Calculated properties

We ran HSE06 on orthorhombic AgYBaS₂Se in Cmcm and found that its theoretical bandgap energy is 2.33 eV.

We ran LDA on Pb2Zn2S3Te in R3m (on the lattice of Cd2Zn2S3Te) and found that its theoretical Eg^dir is 0.737 eV.

We ran r2SCAN+SOC on rhombohedral Hg₄CdMg₂Te₇ in R3m and found that its theoretical bandgap energy is 0.00 eV.

We ran GGA-PBEsol on monoclinic Ti₄Ta₂CN₂ in C2 and found that its bulk modulus B is 234 GPa.

When tetragonal AgBaSiGe₂ in I4mm is calculated with GGA-PBEsol, the E_f is -0.38 eV per atom.

When trigonal VHf₂Se₄Te₂ in P3m1 is calculated with rVV10 (remark: without LO-TO splitting), the highest phonon wavenumber at q = 0 (without LO–TO splitting) is 235 cm^-1.

We ran r²SCAN on cubic CuCo₇ in Fm-3m and found that its E_f is 0.04 eV per atom.

We ran GGA-PBEsol on orthorhombic AlBNP in Pmc2₁ and found that its E_f is -0.63 eV per atom.

When orthorhombic ordered Sr₀.₅Ca₀.₅Y₂Ag₂Au in Imm2 is calculated with MS-B86bl, the E_f is -0.53 eV per atom.

When orthorhombic CdB₂O₄ (cadmium metaborate) in Cccm (+1.6% uniaxial strain along [100]) is calculated with r²SCAN, the atomic volume is 9.5 Å^3/atom.

When monoclinic SnTi₂MgSrO₈ in Cm is calculated with GGA-PBEsol, the theoretical Eg^dir is 3.066 eV.

We ran r²SCAN on orthorhombic ZnCaBa₂O₄ in Cmmm and found that its mh* (harmonic average over directions) is 1.183 mₑ and its maximum zone-centre vibrational frequency of the computational cell is 471.5 cm^-1.

When orthorhombic Cu₄CdCaO₆ in Pmm2 (-3% biaxial strain in the (100) plane) is calculated with GGA-PBEsol, the electronic DOS in a window of about ±0.4 eV centered on the Fermi energy is 0.288 states/eV per atom, the energy relative to the unstrained structure is 7.131 meV/atom and the direction-averaged in-plane stress σip (positive for tension) is -3.292 GPa.

When tetragonal AlIr₂ZrCa in I-4m2 is calculated with SOGGA11, the electronic DOS in a window of about ±0.2 eV centered on the Fermi energy is 0.516 states/eV per atom.

We ran MACE-MPA-0 (machine-learned potential) on GaP in P42/mnm and found that its atomic volume is 21.9 Å^3/atom. Measurements on GaP (F-43m) find a volume of 20.24 Å³/atom (diffraction).

We ran LDA on AlB2-type hafnium diboride and found that its atomic volume is 9.5 Å^3/atom. In experiments on it, the volume is 9.90 Å³/atom (diffraction).

We ran HSE06 on hexagonal ZnLi₃ in P6₃/mmc and found that its theoretical bandgap energy is 0.00 eV.

When La2AgMg in Amm2 (on the lattice of Sr2AgMg) is calculated with PBEsol+SOC, the electronic DOS in a window of about ±0.2 eV centered on the Fermi energy is 1.813 states/eV per atom.

When InAl2As3 in Imm2 is calculated with HSE06, the theoretical bandgap energy is 1.92 eV.

We ran LDA on tetragonal Cu₂As in P4/nmm (remark: doubtful: it includes the strain energy of another functional's geometry) and found that its E_f is 0.02 eV per atom.

When orthorhombic ordered PbSe₀.₆Te₀.₄ in Immm (at 1 GPa) is calculated with HSE06, the theoretical bandgap energy is 0.70 eV.

When KNaSrSn in F-43m is calculated with HSE06, the theoretical bandgap energy is 1.26 eV.

We ran AM05 on trigonal MoW₂GeC₄ in P3m1 (-0.5% biaxial strain in the (11-20) plane) and found that its theoretical bandgap energy is 0.00 eV.

When orthorhombic Mg₂CaSe₂S in Imm2 is calculated with GGA-PBEsol, the atomic volume is 21.0 Å^3/atom.

We ran PET-OMAD-S (machine-learned potential) on tetragonal ZnAu₂AsS₄ in I-42m (remark: without LO-TO splitting) and found that its highest phonon wavenumber at q = 0 (without LO–TO splitting) is 286 cm^-1.

When orthorhombic Al₃CuNi₂ in Cmmm is calculated with MACE-MPA-0 (machine-learned potential), the minimum optical phonon frequency ω_min at the Γ point (imaginary modes negative) is 58.84 cm^-1.

We ran HSE06 on tetragonal Fe₂C (diiron carbide) in I4/mcm and found that its magnetic moment per atom is 1.94 Bohr magnetons per atom. As measured, Fe2C (ε) has a saturation moment per atom of 1.15 μB.

We ran HSE12+SOC on BaSiO3 in R-3m (+2.4% biaxial strain in the (11-20) plane) and found that its theoretical Eg^dir is 5.737 eV.

When tetragonal PdTe (palladium monotelluride) in P4₂/mmc is calculated with HSE06, the theoretical bandgap energy is 0.00 eV. In the lab, PdTe (NiAs type, P63/mmc) shows a band gap of 0 eV (a metal, no gap).

When NaLiTiF6 in P312 is calculated with r2SCAN+D3(BJ)-ATM (remark: doubtful), the mh* (harmonic average over directions) is 2.539 mₑ.

We ran evGW0@PBEsol on trigonal ordered In₀.₂₅Al₀.₇₅N in P3m1 and found that its theoretical bandgap energy is 2.80 eV.

When tetragonal TiSrSb in I4/mmm (-0.5% biaxial strain in the (110) plane) is calculated with MACE-MPA-0 (machine-learned potential), the minimum optical phonon frequency ω_min at the Γ point (imaginary modes negative) is 72.36 cm^-1.